CaPtF6 (R-3): calculated and measured properties

Lattice constant a. Calculations give 5.223 Å with r²SCAN. Experiment gives 5.24 Å (diffraction) and 5.25 Å (LiSbF6 type, powder).